DFT results

Formula, Space group, System, Method, Remark, Longitudinal speed of sound in a polycrystal [km/s], Transverse speed of sound in a polycrystal [km/s], Elastic Debye temperature [K], experiment
In3GaAl2N6, P1, -, PET-MAD-S 1.6 (machine-learned potential), -, 6.870, 3.773, 533.3, -
HfCrIr6, "P4/mmm, No. 123", -, PBEsol, -, 5.423, 3.149, 428.6, -
V6CrGe, Pm-3, -, MACE-MPA-0 (machine-learned potential), -, 5.877, 3.206, 453.7, -
face-centered cubic titanium, -, -, EAM (force field), -, 5.697, 2.770, 354.1, "Ti (P63/mmc): longitudinal speed of sound 6.07 km/s (polycrystal, 295 K), transverse speed of sound 3.165 km/s (polycrystal, 298 K, ultrasonic); Ti (α, A3, P63/mmc): Debye temperature 415 K"
D022 VPt3, "I4/mmm, No. 139", -, PBEsol, -, 4.926, 2.604, 356.2, -
Ti3NbN, "Pm-3m, No. 221", -, PET-OMat-S (machine-learned potential), -, 6.704, 3.428, 467.1, -
Mg2GeSe4, "Fd-3m, No. 227", -, PBEsol, -, 4.435, 2.212, 260.4, -
Ca2ZnSi, "Fm-3m, No. 225", -, PET-OMat-S (machine-learned potential), -, 5.107, 3.144, 358.6, -
WSTe, "F-43m, No. 216", -, SevenNet-0 (machine-learned potential), -, 2.460, 1.152, 134.6, -
LiMnBi, P4/nmm, -, PBEsol, not the ground state, 2.617, 1.233, 145.5, -
Ti7AlN2, "Fm-3m, No. 225", -, PET-MAD-S 1.6 (machine-learned potential), -, 7.136, 3.587, 494.9, -
Ba2MgMnO6, "Fm-3m, No. 225", -, CHGNet 0.3.0 (machine-learned potential), -, 5.370, 2.748, 384.9, -
V12SnAs3, "Fm-3, No. 202", -, PET-MAD-S 1.6 (machine-learned potential), -, 6.505, 3.568, 496.9, -
Ge3P4, P-43m, -, PBEsol, -, 5.355, 3.248, 395.7, -
lanthanum hexaboride, "Pm-3m, No. 221", -, SevenNet-l3i5 (machine-learned potential), -, 7.836, 4.237, 648.1, Debye temperature 438 K (calorimetric)
Fe2Ir2Co2GaSi, "P-4m2, No. 115", -, PBEsol, -, 5.288, 2.520, 366.7, -
CrIr, "P4/mmm, No. 123", on the lattice of VIr, GAM, -, 4.502, 2.968, 403.4, -
LiNbRuGe, "F-43m, No. 216", on the lattice of LiNbRuSi, PET-OMat-S+D3(BJ) (machine-learned potential), -, 6.391, 3.418, 479.1, -
calcium boride, "Pm-3m, No. 221", on the lattice of BaB6, PBEsol, -, 9.644, 5.722, 850.8, "unstrained CaB6 (Pm-3m): Debye temperature 700 K (diffraction, x-ray)"
zincblende cadmium(II) sulfide, "F-43m, No. 216", -, CHGNet 0.3.0 (machine-learned potential), -, 3.263, 1.098, 125.2, "CdS (hexagonal, point group 6mm, P63mc): longitudinal speed of sound 4500 m/s (single crystal, extensional mode), transverse speed of sound 1800 m/s (single crystal, shear mode); CdS (wurtzite, P63mc): Debye temperature 215 K (calorimetric, low-temperature limit)"
Hg4P6N12S, I-43m, -, PET-OMat-S (machine-learned potential), -, 6.176, 3.261, 452.5, -
Ga2Al2AsSb3, "C2, No. 5", -, PBEsol, -, 4.547, 2.584, 284.0, -
MnNiSb2, "P-3m1, No. 164", -, r2SCAN, not the ground state, 4.158, 2.256, 278.7, -
InGa2Al2P5, "C2221, No. 20", -, SevenNet-l3i5 (machine-learned potential), -, 5.901, 3.301, 391.2, -